Simulation summary

compound & space group & case & theory & average volume per atom [A^3/atom] & observed \\
\hline
rock salt strontium sulfide & Fm3̄m, #225 & biaxially strained by +1.2% in the (110) plane & DFT (PBEsol) & 27.1 & unstrained SrS (Fm-3m): volume 27.14 Å³/atom (diffraction) \\
BaW6O18 & P6mm & - & DFT (PBEsol) & 14.5 & - \\
Y2O3 & P42/nnm & - & r2SCAN meta-GGA & 15.0 & Y2O3 (Ia-3): volume 14.90 Å³/atom (295 K, diffraction) \\
hexagonal Co1 Li8 O6 & P6₃cm, #185 & uniaxial strain ∥ [0001]: +1% & CHGNet 0.3.0 (machine-learned potential) & 9.7 & - \\
rhombohedral Ag4 Au1 & R3̄m, #166 & - & EAM (force field) & 17.0 & - \\
WC-type niobium nitride & - & at 8 GPa & DFT (PBE) & 10.7 & NbN (P-6m2) at ambient pressure: volume 10.44 Å³/atom (diffraction) \\
CaCu5-type YCo₅ & - & - & SevenNet-l3i5 (machine-learned potential) & 13.9 & volume 14.06 Å³/atom (diffraction) \\
B1 barium selenide & - & - & DFT (PBEsol) & 35.5 & volume 35.94 Å³/atom (diffraction) \\
Ba2TiRuO6 & Amm2 & +1.5% biaxial strain in the (001) plane & MACE-MPA-0 (machine-learned potential) & 13.7 & - \\
trigonal Al1 Ga5 Sb6 & P3m1, #156 & at 3 GPa & r2SCAN meta-GGA & 27.6 & - \\
L12 TiPt₃ & - & biaxially strained by +1% in the (110) plane & DFT (PBEsol) & 15.0 & unstrained TiPt3 (Pm-3m): volume 14.80 Å³/atom (diffraction) \\
MnPd2Sb & P4/mmm & spins alternating (110) planes & DFT (PBE) & 16.8 & MnPd2Sb (Fm-3m): volume 16.57 Å³/atom (diffraction) \\
orthorhombic C2 Hf1 N2 Ti3 & Pmm2, #25 & - & PET-OMat-S (machine-learned potential) & 10.5 & - \\
rutile titanium dioxide & - & biaxially strained by +1.5% in the (001) plane & GFN1-xTB (tight binding) & 9.5 & unstrained TiO2 (P42/mnm): volume 10.41 Å³/atom (diffraction) \\
rhombohedral Al1 Ga1 O3 & R3c, #161 & - & PET-OMat-S (machine-learned potential) & 9.4 & - \\
tetragonal Mn1 Si1 Y1 & P4/nmm, #129 & - & RPBE & 18.8 & - \\
rhombohedral Lu1 O3 Y1 & R32, #155 & - & vdW-DF-cx & 14.0 & - \\
tetragonal Bi1 Ga1 Ge1 Se4 & I4̄m2, #119 & - & DFT (PBE) & 25.4 & - \\
cubic Al1 B3 P4 & P4̄3m, #215 & - & r2SCAN meta-GGA & 13.9 & - \\
trigonal Al10 Nb1 W1 & P312, #149 & - & SevenNet-l3i5 (machine-learned potential) & 15.8 & - \\
orthorhombic La1 N1 O2 Ti1 & Pmma, #51 & - & MACE-MPA-0 (machine-learned potential) & 12.5 & - \\
L12 AgAu₃ & - & - & DFT (PBEsol) & 16.9 & - \\
orthorhombic Co1 Ir1 Ru1 Si6 & Imm2, #44 & - & r2SCAN meta-GGA & 14.0 & - \\
rhombohedral Ni1 V3 Zr2 & R3̄m, #166 & - & WC & 15.5 & - \\